According to r2SCAN+rVV10, for the best-conducting or the mean polarisation, BaNiSb3 in Pm-3m has a lowest plasmon energy (best-conducting or mean polarization) of 13.23 eV.

At the r²SCAN level, BaSrMgTeO6 in F-43m shows an electron effective mass m* of 0.39 mₑ.

At the r²SCAN level, KNa2Li(SO4)2 in C2/c shows a formation energy per atom of -1.99 eV atom⁻¹.

At the r²SCAN level, Mg2IrH5 in I4mm shows a calculated density of 5.63 g cm⁻³, a ΔE vs. competing phases of -16 meV per atom and an E_coh per atom of 3.20 eV atom⁻¹.

At the r2SCAN+rVV10 level, Pt2Pb in Fd-3m shows a formation energy per atom of -0.15 eV atom⁻¹.

According to r2SCAN+D4, Ac2CCl2 in R-3m has a computed electronic band gap of 0.59 eV.

According to r2SCAN, of the electrons alone, at long wavelengths, CaGaAlS4 in I-4 has a refractive index n of 2.157 and a birefringence magnitude of 0.063.

As measured, NbSe2 (P63/mmc) has a volume of 21.44 Å³/atom (diffraction). According to r2SCAN+rVV10, 2H-niobium(IV) selenide has a cell volume per atom of 22.3 Å^3/atom.

At the a learned potential, Reuss's bound at 300 K, on a structure that the potential relaxed and DFT didn't level, Au2ZnP5 in F-43m shows a K_R (300 K, MLIP) of 99.5 GPa.

According to r²SCAN, BaSrH2I2 in P4mm has a modulus of rigidity of 14 GPa and an E-modulus of 35 GPa.

According to r²SCAN, NaGeAs in R3m (temperature: 900, doping: 20) has a two-signed S(900 K) of 277 μV/K.

At the r²SCAN level, In2SeS in R-3m shows a cell volume per atom of 23.7 Å^3/atom.